Computed values

ScTaO4 in Pc, at 3 GPa by PBEsol → calculated band gap 3.05 eV
SnSi<sub>3</sub>Ge<sub>4</sub> in Amm2, orthorhombic by HSE06 → calculated smallest direct gap 0.689 eV
Mn in Im-3m, cubic by PBE (remark: not the ground state) → density of states within about 0.2 eV of the Fermi level 2.044 states/eV per atom, mean Fermi velocity 2.645 10⁵ m/s, spin polarisation near the Fermi level 50.53 %, shear modulus (Hill average) 57.03 GPa, Young's modulus (Hill average) 159.0 GPa, elastic constant C11 264.5 GPa [experiment: Mn (I-43m): Young's modulus 197.7 GPa (polycrystal, 298 K); Mn (complex cubic, I-43m): shear modulus 82.6 GPa (polycrystal)]
CsCl-type LiHg, [110] axis strained uniaxially by -1.5% by PBE → volume 17.1 Å³ per atom [experiment: unstrained LiHg (Pm-3m): volume 17.76 Å³/atom (diffraction)]
FePtPdNi in Pmmm, orthorhombic by PET-OMat-S (machine-learned potential) → energy of formation -0.15 eV per atom
Li2NiMn3O8 in R-3m, +1% biaxial strain in the (0001) plane, other dimensions held by PBE (remark: not the ground state) → mean distance to the nearest neighbour 1.939 Å, shortest distance from Mn to its first shell of neighbours 1.916 Å, longest distance from Mn to its first shell of neighbours 1.964 Å
ZnTeMoO<sub>6</sub>, atomically thin sheet by PBE0@PBE → calculated band gap 5.19 eV
TiNbCSi in R3m, rhombohedral by PBE → density of states within about 0.2 eV of the Fermi level 0.616 states/eV per atom, mean Fermi velocity 4.060 10⁵ m/s
Li<sub>2</sub>S in Fm-3m, cubic, fixed Li<sub>2</sub>Se cell by PBE+D4 → mean electron mass 0.43 electron masses
GeSi2N4 in Pm, -2.25% biaxial strain in the (010) plane by PBE → calculated band gap 3.59 eV
CuSbPBr in P3m1, trigonal, fixed CuSbPI cell by PBE+D3(BJ) → mean distance to the nearest neighbour 2.632 Å, mean distance from the Br site to its 3 nearest neighbours 2.640 Å
zinc-blende ZnS in F-43m, cubic by PET-OMAD-S (machine-learned potential) → energy relative to the P63mc (form 1) structure -1.04 meV/atom